According to r2SCAN, GaFeO3 [Pm-3m] has an average volume per atom of 10.3 A^3/atom.
According to PET-MAD-S 1.6 (machine-learned potential), Ga3As2Sb [P3m1, no. 156] (biaxial ε_∥ = +2%, (0001) plane) has an energy relative to the unstrained structure of 7.939 meV/atom and a mean in-plane normal stress in the tension-positive convention of 2.476 GPa.
At the PET-OMat-S (machine-learned potential) level, LaMn4Ga8 [I4/mmm] shows an average volume per atom of 16.1 A^3/atom.
At the MACE-MPA-0 (machine-learned potential) level, Ba2GaTaO6 [P4/mmm] (+2.4% biaxial strain in the (100) plane) shows an average volume per atom of 14.3 A^3/atom.
At the PBE level, Mn2Mo [P63/mmc, no. 194] shows a formation energy of -0.08 eV atom⁻¹.
According to PBE, Pd2CoNiGe2 [P-6m2] (remark: doubtful: it includes the strain energy of another functional's geometry) has a formation energy of -0.26 eV atom⁻¹.
At the PBEsol level, ordered Sn0.5Si0.5Se2 [C2, no. 5] shows a length of lattice vector a of 5.785 angstrom, a cell parameter along the b axis of 11.75 angstrom, a c lattice constant of 10.84 angstrom, a ρ of 4.188 g/cm³, an average nearest-neighbor distance of 2.354 angstrom and a lattice angle β of the conventional cell of 95.35 deg.
At the MACE-MPA-0 (machine-learned potential) level, ordered Mg0.4Zn0.6O [Imm2, no. 44] (biaxial ε_∥ = +1.2%, (010) plane) shows an energy relative to the unstrained structure of 2.384 meV/atom and a mean in-plane normal stress in the tension-positive convention of 2.556 GPa.
According to MACE-MPA-0+D3(BJ) (machine-learned potential), ZrCl4 [P2/c, no. 13] (pressurized to 1.5 GPa) has an average volume per atom of 26.2 A^3/atom. Measurements on ZrCl4 (P2/c) at ambient pressure find a volume of 27.82 Å³/atom (diffraction).
According to PBEsol, ordered Si0.5Ge0.5 [Pmm2, no. 25] has an average volume per atom of 21.5 A^3/atom.
At the GFN1-xTB (tight binding) level, In3Ga2AsN6 [P3m1, no. 156] shows a bulk modulus B_0 of 84 GPa.
At the PBEsol level, RuNiSi2 [P21, no. 4] (-2% axial strain in the [010] direction) shows an energy relative to the unstrained structure of 3.748 meV/atom and a uniaxial stress (tension positive) of -5.070 GPa.
According to PBEsol, Ti2CuNiAl8 [P4/mmm, no. 123] has a density of states within about 0.4 eV of the Fermi energy of 0.785 states/eV per atom, a spin polarisation in the vicinity of the Fermi level of -4.93 % and a maximum local spin moment of 0.197 μ_B.
At the vdW-DF2 level, a two-dimensional crystal of HfTaTe4 (isotropic in-plane strain of +3%) shows a density of states within about 0.2 eV of the Fermi energy of 0.564 states/eV per atom.
At the r2SCAN level, CoAu2CuSn4 [P2/m, no. 10] shows a length of lattice vector a of 5.303 angstrom, a cell parameter along the b axis of 4.169 angstrom, a c lattice constant of 7.198 angstrom, a ρ of 10.34 g/cm³, an average nearest-neighbor distance of 2.628 angstrom and a lattice angle β of the conventional cell of 90.34 deg.
At the rev-vdW-DF2 level, In2Al4N5Sb [P3m1, no. 156] (biaxial ε_∥ = -2%, (0001) plane) shows an average volume per atom of 14.1 A^3/atom.
According to PBEsol, SnFCl [P4/nmm] (on the lattice of PbFCl) has a softest optical mode frequency at q = 0 (negative if unstable) of -84.27 cm^-1.
According to MACE-MPA-0 (machine-learned potential), AgCuAl [Imm2, no. 44] (+1% axial strain in the [001] direction) has an energy relative to the unstrained structure of 0.159 meV/atom and a uniaxial stress (tension positive) of 0.339 GPa.
According to r2SCAN, MoO3 [Pm-3m] has a bulk modulus B_0 of 230 GPa.
According to r2SCAN, GeSc2Se2Te2 [I-4m2] has a m_e* of 0.50 mₑ.
According to PBE, CdZn2S3 [P3m1, no. 156] (biaxial ε_∥ = +1.2%, (0001) plane) has an average volume per atom of 22.4 A^3/atom.
According to PBEsol, ordered In0.5Ga1.5O3 [R3, no. 146] (remark: doubtful) has a hole effective mass (harmonic mean over directions) of 1.504 mₑ.
At the PBE level, Co [Fm-3m, no. 225] shows a bulk modulus B_0 of 203 GPa. In the lab, Co (Fm-3m) shows a bulk modulus of 187 GPa (fcc).
According to PBE, MnCo4Ni3 [P-4m2, no. 115] (-2% axial strain in the [001] direction) has an avg. transverse strain ε_T of 0.801 %.
According to PBEsol, SrN2 [I4/mmm, no. 139] (keeping the CaN2 lattice) has an average nearest-neighbor distance of 1.602 angstrom and an average Sr-site bond length (10 nearest neighbors) of 2.532 angstrom.
According to r2SCAN, Th2CoN3 [Immm, no. 71] has an average volume per atom of 14.1 A^3/atom.
At the PBE level, Sc2Al2BN5 [R3m, no. 160] shows a hole effective mass (harmonic mean over directions) of 5.804 mₑ.
According to HSE06, Y3ScIn2N6 [Pmmm, no. 47] ((001) plane strained biaxially by +3%, remaining dimensions unchanged) has a computed min. direct gap of 1.003 eV.
At the PBE level, Ba2Hf2O5S [Pmmm] shows an average volume per atom of 16.7 A^3/atom.
At the rev-vdW-DF2 level, WHfS2Te2 [P-6m2, no. 187] shows an average volume per atom of 23.5 A^3/atom.
According to LDA (VWN), YAlN2 [P4/mmm, no. 123] has a hole effective mass (harmonic mean over directions) of 0.190 mₑ.
According to PET-OMAD-S (machine-learned potential), Hf2MoNb2N5 [I4mm] has a formation energy of -1.33 eV atom⁻¹.